We ran PBE+U on Ba2Mg2NiF10 (C2/m) and found that its ΔHf is -3.70 eV per atom.
When TaNbN2 (P-3m1) (P-3m1 order with 25% unlike pairs) is calculated with PBE, the volume is 10.7 Å^3/atom.
When yttrium nickel borocarbide (I4/mmm) ((001) plane strained biaxially by +2%) is calculated with PBEsol, the D(E) averaged from about 0.2 eV below to about 0.2 eV above EF is 0.440 states/eV per atom.
When AlO6Pb2Ta (Pmm2) (at the lattice parameters of ScPb2TaO6) is calculated with mBJ (remark: doubtful), the CBM effective mass is 0.86 mₑ.
When Ag2PbS5Sn (P3m1) is calculated with LDA, the D(E) averaged from about 0.2 eV below to about 0.2 eV above EF is 0.528 states/eV per atom.
We ran LDA on BGaNP (P3m1) and found that its volume is 12.9 Å^3/atom.
We ran r²SCAN on ilmenite-type cadmium titanium oxide and found that its calculated minimum vertical band gap is 3.609 eV. Measurements on CdTiO3 (R-3) find a band gap of 4.0 eV (film, 151.04 nm, UV-Vis transmission).
When O6Si2Zr (C222) ((100) plane strained biaxially by -3%) is calculated with PBEsol, the d_max from Si to its first coordination shell is 1.618 Å and the (100) out-of-plane strain is 2.943 %.
We ran r²SCAN+D4 on sodium iodide (I4_1/amd) and found that its calculated E_gap is 3.54 eV. When NaI (Fm-3m) is measured, the band gap is 5.9 eV (at an uncertain temperature).
We ran HSE06 on ordered InP0.375As0.625 (Pm) ((001) plane strained biaxially by +1%) and found that its calculated minimum vertical band gap is 0.620 eV.
We ran PBE0 on AsGa3PSb (P3m1) and found that its calculated E_gap is 0.00 eV.
We ran SevenNet-l3i5 (machine-learned potential) on marcasite-type RuAs2 (Pnnm) (+0.75% uniaxial strain along [010]) (remark: without LO-TO splitting) and found that its highest optical phonon frequency at Γ is 293 1/cm.
We ran HSE03 on ZrTiO4 (P21212) (-1.5% biaxial strain in the (010) plane) and found that its calculated minimum vertical band gap is 3.964 eV. In experiments on unstrained ZrTiO4 (alloy, Pbcn), the band gap is 3.65 eV (diffuse reflectance at room temperature).
We ran PBE+D3(BJ) on ScB5P6 (Amm2) and found that its D(E) averaged from about 0.4 eV below to about 0.4 eV above EF is 0.235 states/eV per atom.
We ran WC on HgKSb (P6_3mc) and found that its volume is 38.7 Å^3/atom.
When Mo2W (P-3m1) ((0001) plane strained biaxially by +1.2%) is calculated with r²SCAN, the (0001) out-of-plane strain is -0.995 %.
When HfO6Sn3 (P4/mmm) (P = 4 GPa) is calculated with revTPSS, the volume is 13.4 Å^3/atom.
We ran HSE06@PBE on monoclinic strontium zinc tungstate (+0.75% uniaxial deformation along [010]) and found that its calculated minimum vertical band gap is 5.147 eV.
We ran HSE06@PBE on aluminum nitride (+3.6% uniaxial deformation along [11-20], cell otherwise fixed) and found that its calculated E_gap is 4.95 eV. When unstrained AlN (2H, P63mc) is measured, the band gap is 6.2 eV (300 K).
When AuGaMg (P-62m) ((11-20) plane strained biaxially by +2%) is calculated with r²SCAN, the (11-20) out-of-plane strain is -1.437 %.
We ran AM05 on S4SnV (Cmmm) and found that its lowest q = 0 optical phonon frequency ν_opt (minus sign if imaginary) is -71.48 1/cm.
When SnCd2Se2Te (P-3m1) (on the lattice of SnGe2Se2Te) is calculated with PBEsol, the ⟨dNN⟩ is 2.868 Å and the average Cd-site bond length (6 nearest neighbors) is 2.889 Å.
When SnTaTe4 (P3m1) is calculated with PBEsol (remark: doubtful: it includes the strain energy of another functional's geometry), the ΔHf is -0.14 eV per atom.
When silicon dioxide (C2) ((001) plane strained biaxially by -1%) is calculated with non-SCC DFTB (tight binding), the volume is 16.0 Å^3/atom. As measured, unstrained SiO2 (P3221) has a volume of 13.03 Å³/atom (diffraction).
We ran LDA on AlGe2SbTe5 (P3m1) and found that its volume is 27.1 Å^3/atom.
We ran PBEsol on CoCuFe2 (Pmmm) and found that its ΔHf is 0.10 eV per atom.
We ran PET-OMat-S (machine-learned potential) on WMoCu5Ir (Amm2) and found that its volume is 13.3 Å^3/atom.
We ran PBE0 on ScGe2SbS5 (P3m1) and found that its calculated E_gap is 1.80 eV.
We ran PBEsol on MgZnO2 (P4/mmm) (-3% biaxial strain in the (001) plane) (remark: without LO-TO splitting) and found that its highest optical phonon frequency at Γ is 480 1/cm.
When HfTi3O8 (Cmmm) (+4.5% biaxial strain in the (010) plane) is calculated with PET-OMat-S (machine-learned potential), the strain energy per atom is 72.24 meV atom⁻¹ and the average in-plane stress (tensile positive) is 20.82 GPa.
When Cu2In3 (C2/m) (P = 2.5 GPa) is calculated with PBEsol, the D(E) averaged from about 0.2 eV below to about 0.2 eV above EF is 0.344 states/eV per atom.
When Mo3NbS4Se4 (P3m1) is calculated with LDA, the D(E) averaged from about 0.4 eV below to about 0.4 eV above EF is 0.215 states/eV per atom.